tantalum monoboride [No. 225]
functional: AM05
volume per atom: 12 Å³/atom
observed: TaB (Cmcm): volume = 11.21 Å³/atom (diffraction)

CoCrS2Br2, two-dimensional structure, uniaxial strain of +2% parallel to the shortest primitive vector
functional: DFT-PBEsol
lattice constant a: 3.477 Å
b-axis lattice constant: 8.993 Å
avg. NN distance rNN: 2.315 Å
z_max − z_min of the atomic positions: 5.693 Å
shortest S–neighbor distance in the first coordination shell: 2.203 Å
d_max from S to its first coordination shell: 2.390 Å

Sc9Al3O2 [No. 164], -3.6% [11-20] uniaxial strain
functional: rMS-RPBEl
remark: doubtful: the average over energy may be far from the value at the Fermi level itself, and can even change the other way
DOS within ~0.4 eV of EF: 0.836 states/eV per atom

V2Nb2O7 [C2/m], on the lattice of V2Ti2O7
functional: DFT-HSE06
calculated band-gap energy: 0.0 eV

Nb6FeBi2 [No. 189]
functional: r²SCAN-L
enthalpy of formation: 0.2 eV per atom

Ti2Nb2B3 [No. 166]
functional: DFT-r2SCAN
volume per atom: 13 Å³/atom

CuTaF6 [No. 132], at the lattice parameters of NaTaF6
functional: DD-r²SCANH
calculated band-gap energy: 5.6 eV

Cu2InSn [No. 59], initial space group P21/m
functional: PET-OMat-S (machine-learned potential)
enthalpy of formation: 0.0 eV per atom

HfW2Si2C5 [No. 160]
functional: optPBE-vdW
calculated band-gap energy: 0.0 eV

Ti2Ni7 [No. 12]
functional: EAM (force field)
volume per atom: 12 Å³/atom

Ti3CoS6 [No. 148]
functional: DFT-PBEsol
volume per atom: 16 Å³/atom

Sc2SbS [No. 166]
functional: SevenNet-l3i5 (machine-learned potential)
volume per atom: 22 Å³/atom